When CaP (P-62m) is calculated with BEEF-vdW, the mean atomic volume is 24.5 Å3/atom.
In experiments on TaRu (P4/mmm), the volume is 15.96 Å³/atom (diffraction). We ran MACE-MPA-0 (machine-learned potential) on β′-TaRu and found that its mean atomic volume is 16.0 Å3/atom.
When Al1 Ga2 N2 P1 (Imm2, No. 44) is calculated with GGA-PBEsol, the mean atomic volume is 13.7 Å3/atom.
When Al2 Cs2 P2 S1 (C2/m, No. 12) is calculated with HSE, the mean atomic volume is 28.1 Å3/atom.
We ran rev-vdW-DF2 on Hf2 Nb1 Te2 (I4/mmm, No. 139) and found that its mean atomic volume is 23.7 Å3/atom.
When Co1 Cr2 Se4 (C2/m, No. 12) is calculated with GGA-PBEsol, the mean atomic volume is 17.2 Å3/atom.
We ran PET-OMat-S (machine-learned potential) on Ag1 Ca2 Cd1 (P4/mmm, No. 123) and found that its mean atomic volume is 27.3 Å3/atom.
We ran GGA-PBEsol on Cd2 Mg1 Te4 Zn1 (Amm2, No. 38) and found that its mean atomic volume is 32.3 Å3/atom.
When Be1 Cd2 Se1 Te3 Zn1 (Cm, No. 8) is calculated with GGA-PBEsol, the mean atomic volume is 27.8 Å3/atom.
When Hf7 Ir6 Mo2 Ti1 (C2, No. 5) is calculated with r²SCAN, the mean atomic volume is 17.1 Å3/atom.
When Ba2 In1 Sn1 (Cm, No. 8) is calculated with r²SCAN, the mean atomic volume is 47.2 Å3/atom.
We ran HSE on N1 O3 Sb1 Sr2 (Cmcm, No. 63) and found that its mean atomic volume is 14.6 Å3/atom.